First-principles data

[DFT (PBEsol)] cupric selenide (Fm3̄m, cubic): volume = 16 A^3/atom; vs observed: CuSe (P63/mmc): volume 19.31 Å³/atom (diffraction)
[DFT-LDA] GaAlAsBi (I2₁2₁2₁, orthorhombic), +1% biaxial strain in the (001) plane: volume = 26 A^3/atom
[DFT-LDA] Zn₃MgO₄ (Amm2, orthorhombic), +0.75% uniaxial strain along [001]: volume = 12 A^3/atom
[DFT (PBEsol)] WNbC₂ (P6̄m2, hexagonal): volume = 12 A^3/atom
[DFT (r2SCAN)] SnGeSi (Imm2, orthorhombic), -0.8% biaxial strain in the (100) plane: volume = 25 A^3/atom
[GFN1-xTB (tight binding)] TiMoS4 (P-6m2) (remark: doubtful: it relaxed to a cell whose proportions differ from the given one's by over 8%): volume = 18 A^3/atom
[GFN1-xTB (tight binding)] wurtzite InN (P63mc), +0.5% biaxial strain in the (0001) plane: volume = 18 A^3/atom; vs observed: unstrained InN (P63mc): volume 15.39 Å³/atom (diffraction)
[PET-OMat-S (machine-learned potential)] elemental silicon-XII, at 2.5 GPa: volume = 18 A^3/atom; vs observed: Si (Fd-3m) at ambient pressure: volume 20.02 Å³/atom (diffraction)
[DFT (PBEsol)] NbTaAg₂O₆ (R3̄, rhombohedral): volume = 12 A^3/atom
[DFT (PBE)] HoCrC2 (Cmcm): volume = 12 A^3/atom
[DFT-LDA] MoNaS₃ (Pm3̄m, cubic), at 1.5 GPa: volume = 20 A^3/atom
[DFT (PBEsol)] InCd₃ (Immm, orthorhombic), +0.8% uniaxial strain along [100]: volume = 23 A^3/atom